According to DFT (r2SCAN), NbAg (P4/mmm) has a bulk modulus B_0 of 155 GPa. According to rigid-ion Morse (force field), Zr3TiO8 (P4/mmm) has a V/N of 10.8 A^3/atom. According to DFT (PBEsol), an ultrathin sheet of SnBiInTe4 (remark: doubtful) has an EA of 4.53 eV. At the DFT (PBEsol) level, Co2ZrSnH6 (Amm2) (biaxially strained by -0.8% in the (001) plane) shows a cell length a of 4.458 angstrom, a cell length b of 3.364 angstrom, a cell parameter along the c axis of 11.17 angstrom, a ρ_calc of 6.619 g cm⁻³, an average nearest-neighbor distance of 1.714 angstrom and a minimum first-shell coordination distance d_min of H of 1.548 angstrom. At the DFT (PBEsol) level, SiGe5 (I-4m2) (at 1.5 GPa) (remark: without LO-TO splitting) shows a highest optical phonon frequency at Γ of 401 cm^-1. According to DFT (PBEsol), Li2F3 (R-3c) has a V/N of 9.4 A^3/atom. According to DFT (PBEsol), CuAgCl2 (P-4m2) (under 3 GPa) has a lowest optical phonon frequency at Γ (imaginary shown as negative) of 13.55 cm^-1. According to HSE06@PBE, alpha-germanium(II) telluride (R3m) has a calculated lowest direct band-gap energy E_dir of 0.768 eV. According to DFT (PBEsol), SnSeO5 (Pnma) (remark: doubtful: it includes the strain energy of another functional's geometry) has a formation energy of -0.91 eV atom⁻¹. At the DFT (PBE) level, Cd5S2SeTe2 (I-4m2) (+2.4% uniaxial strain along [001]) shows a calculated lowest direct band-gap energy E_dir of 0.295 eV. According to vdW-DF-cx, In4PAs2Sb (Amm2) (remark: doubtful: it includes the strain energy of another functional's geometry) has an energy difference ΔE with respect to the Pmm2 ordered configuration of 10.38 meV atom⁻¹. According to GFN1-xTB (tight binding), Mo3ReS8 (Imm2) (uniaxial [100] strain of +1.5%) (remark: doubtful: it relaxed to a cell whose proportions differ from the given one's by over 8%) has a calculated band gap of 0.00 eV. According to DFT (LDA), LiAuCu (Imma) has a V/N of 15.1 A^3/atom. According to DFT (PBEsol), β-caesium chloride (uniaxial [111] strain of -1%) (remark: without LO-TO splitting) has a highest optical phonon frequency at Γ of 99 cm^-1. As measured, CsCl (Pm-3m) has a highest zone-centre phonon of 101 cm⁻¹ (film, far-infrared transmission). At the PET-OMat-S (machine-learned potential) level, TiTa2Al9 (Fmmm) (biaxially strained by +1.5% in the (001) plane) shows a lowest optical phonon frequency at Γ (imaginary shown as negative) of 79.25 cm^-1. At the RPBE level, Mg5S2Se2Te (R3m) shows an electron effective mass m* of 0.22 m_e. At the DFT (PBEsol) level, lithium bismuthate (R-3c) (biaxially strained by -1% in the (0001) plane) shows a V/N of 11.9 A^3/atom. At the DFT (PBEsol) level, RbOs2O6 β-pyrochlore (biaxially strained by +2% in the (001) plane) shows a calculated band gap of 0.00 eV. Measurements on unstrained RbOs2O6 (Fd-3m) find a band gap of 0 eV (a metal, no gap). According to DFT (r2SCAN), CdZnGeO4 (Imma) (remark: doubtful: it includes the strain energy of another functional's geometry) has a formation energy of -1.58 eV atom⁻¹. According to DFT (PBE), Li2TaNbO6 (R3) (R3 order with 25% unlike pairs) has a cell length a of 5.250 angstrom, a cell parameter along the c axis of 14.45 angstrom, a ρ_calc of 5.542 g cm⁻³ and an average nearest-neighbor distance of 1.960 angstrom. According to SCAN, ZrSi5C3Ge3 (Pm) (under 8 GPa) has a density of states N(E) averaged over approximately E_F ± 0.4 eV of 0.258 states/eV per atom. At the TPSS level, Li2MnF5 (C2/c) (remark: not the ground state) shows a calculated band gap of 1.11 eV. According to PET-MAD-S 1.6 (machine-learned potential), LuOs3B2 (P6/mmm) (biaxially strained by -1.6% in the (10-10) plane) has a total energy per atom referenced to zero strain of 6.822 meV atom⁻¹ and a mean in-plane stress (negative in compression) of -5.175 GPa. At the DFT (PBE) level, zinc-blende BP (F-43m) (-1.5% uniaxial strain along [111], other dimensions held) shows a calculated lowest direct band-gap energy E_dir of 3.273 eV. In experiments on BP (F-43m), the smallest direct gap is 4.25 eV (film, photo- and electroreflectance).